Computed values

Sc5Fe3O12 in No. 157 by r2SCAN → bulk modulus 180 GPa
AlB2-type CrB2 in P6/mmm by PBEsol → bulk modulus 276 GPa [experimental value: bulk modulus = 240.2 GPa (single crystal, 300 K, rectangular parallelepiped resonance)]
NiCuKF6 in No. 129 by r2SCAN+U → bulk modulus 95 GPa
GaScLi2 in No. 216 by r2SCAN → bulk modulus 48 GPa